Computed values

Compound & Symmetry & System & Functional & Atomic volume [A^3/atom] & experiment \\
\hline
Hf3ZrN2 & Cc & - & GGA-PBE & 15.7 & - \\
Y2GeO5 (yttrium oxyorthogermanate) & C2/c, monoclinic & (100) biaxial strain, ε = +2.4% & GGA-PBEsol & 14.4 & unstrained Y2GeO5 (C2/c): volume 14.09 Å³/atom (300 K, diffraction) \\